Simulation summary

Calculations on SbFeNAs (space group No. 160) with LAK (remark: doubtful) yield a N(E) within ~0.2 eV of EF of 0.515 states/eV per atom and a mean magnitude of the group velocity on the Fermi surface of 6.577 10⁵ m/s.
With PBE, we obtain for La3Co4In4 (space group C2/m) a volume of 21.8 Å^3/atom.
Calculations on Ni3PdSi8 (space group No. 123) with MACE-MPA-0 (machine-learned potential) yield a C44 of 26.49 GPa.
Calculations on SbSBr (antimony sulfobromide) (space group No. 62) with PBE+D3(BJ) yield a length of lattice vector a of 8.182 Å, a b lattice parameter of 3.929 Å, a lattice constant c of 9.725 Å, a density of 4.965 g/cc and an average nearest-neighbor distance ⟨dNN⟩ of 2.656 Å. In experiments on it, a = 8.26, b = 3.97, c = 9.79 Å (diffraction, on the paper's own axes) and the density is 4.94 g/cm³ (298 K, X-ray).
With r2SCAN+rVV10, we obtain for zinc-blende scandium nitride a volume of 14.5 Å^3/atom. When ScN (Fm-3m) is measured, the volume is 11.39 Å³/atom (diffraction).
With Vashishta (force field), we obtain for InP (indium phosphide) (-1% uniaxial strain along [110]) (remark: without LO-TO splitting) a maximum zone-center phonon frequency (no LO-TO splitting) of 324 1/cm. Measurements on unstrained InP (zinc blende, F-43m) find a highest zone-centre phonon of 305 cm⁻¹ (single crystal, 300 K, Raman scattering).
Calculations on B2 TiIr with PBE yield a volume of 15.2 Å^3/atom. Measurements on TiIr (P4/mmm) find a volume of 14.74 Å³/atom (diffraction).
Calculations on anatase hafnium oxide with HSE06 yield a computed smallest valence-to-conduction band gap at the same k-point of 6.313 eV. Measurements on HfO2 (phase not stated) find a smallest direct gap of 5.9 eV.
With PBEsol, we obtain for Cu2FeSnS4 (CFTS) (space group No. 42) (+1.12% shear strain between [010] and [100]) a magnetic moment per atom of 0.00 μ_B/atom.
With PBE, we obtain for a sheet of NbTaS2Se2 (-0.8% biaxial strain in its plane) a computed bandgap energy of 0.00 eV.
With PBE+D3(BJ), we obtain for Ge2CO2 (space group I-4m2) a min. optical phonon freq. at Γ (imag. as negative) of 161.5 1/cm, a mean electronic dielectric constant ε∞ of 5.024 and an orientationally averaged refractive index in the long-wavelength limit of 2.241.
With PBEsol, we obtain for La3BePS4 (space group No. 215) a length of lattice vector a of 6.074 Å, a density of 4.335 g/cc, an average nearest-neighbor distance ⟨dNN⟩ of 2.448 Å, a shortest S–neighbor distance in the first coordination shell of 2.084 Å and a d_max from S to its first coordination shell of 2.084 Å.